Crystal, Space group, System, Method, Remark, Result, expt.
chalcopyrite AuInTe₂, -, -, AM05, -, formation energy -0.20 eV per atom, -
YCoRuP₂, "F222, #22", -, LDA, -, density of states within about 0.4 eV of the Fermi level 0.496 states/eV per atom, -
Al₂CoRh₃Ni₂, "Fmmm, #69", -, PBEsol, -, theoretical band gap 0.00 eV, -
Mg₃Y₃ZnSi₂, "P-62m, #189", -, HSE06, doubtful: it includes the strain energy of another functional's geometry, formation energy -0.58 eV per atom, -
ordered Sr₀.₂₅Ca₀.₇₅Ge, "Cm, #8", -, HSE06, -, density of states within about 0.2 eV of the Fermi level 0.310 states/eV per atom, -
InRhF6, R-3, -, HSE06, -, elastic constant C13 29.20 GPa; elastic constant C33 83.19 GPa; elastic constant C44 48.18 GPa; Poisson's ratio (Hill average) 0.139; longitudinal speed of sound in a polycrystal 3.666 km/s; transverse speed of sound in a polycrystal 2.374 km/s, -
SrCa₂Zn, "P4mm, #99", -, HSE06, -, lowest optical phonon at the zone centre (negative if imaginary) 74.12 cm⁻¹, -
Sr₂Ag₂Al, "Immm, #71", -, HSE06, -, elastic Debye temperature 196.1 K, -
In₄SiGe₃O₁₄, "R-3m, #166", -, PBEsol, -, volume 10.3 Å³ per atom, -
cubic spinel ZnGa₂O₄, -, -, HSE06, -, theoretical smallest direct gap 4.609 eV, -
NbZr₂TiN₄, "Pmm2, #25", -, mBEEF, doubtful: it includes the strain energy of another functional's geometry, formation energy -1.61 eV per atom, -
MgSc₃FeCo, "I4/mmm, #139", -, PET-OMat-S (machine-learned potential), -, formation energy -0.20 eV per atom, -
AsTaO₄, "Cmc2₁, #36", -, r²SCAN, -, lowest optical phonon at the zone centre (negative if imaginary) -229.8 cm⁻¹; mean electronic relative permittivity 5.112; long-wavelength refractive index (mean over directions) 2.261, -
ZnO, Pm-3n, -, r²SCAN, -, volume 14.5 Å³ per atom, "ZnO (P63mc): volume = 11.90 Å³/atom (298 K, diffraction)"
ordered Mg₀.₅Zn₀.₅O, "C2/m, #12", at 10 GPa, PET-MAD-S 1.6 (machine-learned potential), -, volume 9.0 Å³ per atom, -
MoO₃-II, -, +1.5% biaxial strain in the (001) plane, HISS, -, theoretical band gap 4.16 eV, "unstrained MoO3 (α, orthorhombic): band gap = 3.0 eV (bulk, approximate value)"